DFT results

According to DFT-r2SCAN, the (100) surface of As2 K1 O1 Rb1 Sc2 (I4mm, tetragonal) (8.7 Å thick film) has an EA of 1.6 eV.
According to rVV10, an atomically thin sheet of I6 Na2 U1 (R-3, rhombohedral) (thickness of 2 layers) has a net spin moment of 0.2 Bohr magnetons per atom.
According to DFT-HSE06, Al3 Hf3 Pd2 (P-62m, hexagonal) has a D(E) averaged from about 0.4 eV below to about 0.4 eV above E$_{F}$ of 0.426 states/eV per atom.
According to r2SCAN+SOC, the (11-20) surface of Al1 Cu1 Pt1 (P-3m1, trigonal) (4.2 Å thick film) (remark: doubtful: it includes the strain energy of another functional's geometry) has an E$_{surf}$ of 1.5 J/m^2.
At the DFT-HSE06 level, substitutional magnesium on the zinc site (Mg$_\text{Zn}$) (site 2 of 3) in Ca6 Ga1 Zn5 (C2/m, monoclinic) (1 in every 15 substituted) shows a D(E) averaged from about 0.4 eV below to about 0.4 eV above E$_{F}$ of 0.512 states/eV per atom.
According to DFT-PBEsol, Ag3Cd2HgP3S12 (C2) has an atomic volume of 23 Å^3/atom.
According to DFT-HSE06, the (001) surface of LuVO$_{3}$ perovskite (7.7 Å thick film) has a max. atomic spin moment m$_{s}$ of 1.652 μB.
According to rMS-RPBEl, the (11-20) surface of LaIrNi2 (R3m) (6.3 Å film) has a work function of 3.5 eV.
At the DFT-PBEsol level, Ag1 Pt1 Rh1 (P2/m, monoclinic) shows a D(E) averaged from about 0.4 eV below to about 0.4 eV above E$_{F}$ of 1.209 states/eV per atom.
At the PET-OMat-S (machine-learned potential) level, a neutral palladium vacancy defect (Vac$_\text{Pd}$) (next to 2 Se and 4 Te) in ordered PdTe$_{1.5}$Se$_{0.5}$ (P2$_{1}$, monoclinic) (24-atom supercell, elemental reference states) (remark: doubtful: it includes the strain energy of another functional's geometry) shows a formation enthalpy of 0.8 eV.
According to DFT-r2SCAN, LiCdBO$_{3}$ (lithium cadmium borate) (P-1, triclinic) has an atomic volume of 11 Å^3/atom. In the lab, it shows a volume of 10.99 Å³/atom (diffraction).
At the r2SCAN-L level, C4 Hf1 Ta3 (Cmmm, orthorhombic) shows a D(E) averaged from about 0.4 eV below to about 0.4 eV above E$_{F}$ of 0.294 states/eV per atom.
At the PET-OMAD-S (machine-learned potential) level, the (100) surface of S5 Te1 Zn6 (C2, monoclinic) (5.8 Å thick film) shows an E$_{surf}$ of 0.5 J/m^2.
According to MACE-MPA-0+D3(BJ) (machine-learned potential), O4 S3 Se1 Te4 (Cm, monoclinic) has an atomic volume of 20 Å^3/atom.
At the DFT-PBEsol level, Ag1 Al3 Ti2 (P3m1, trigonal) shows an elastic stiffness constant C$_{33}$ of 232.8 GPa, an elastic stiffness constant C$_{44}$ of 35.70 GPa, a ν$_{H}$ of 0.343, a longitudinal wave velocity of the polycrystalline aggregate of 5.668 km s⁻¹, a transverse sound velocity v$_{t}$ of the polycrystalline aggregate of 2.773 km s⁻¹ and a Debye temperature from elastic constants of 364.7 K.
According to PBEsol+DMFT, a neutral Ag vacancy in Ag2PbMnCl6 (R-3) (30-atom cell) has a highest long-lived on-site d-electron moment in the paramagnetic (PM) phase of 4.857 μB and a max. instantaneous d moment of 4.871 μB.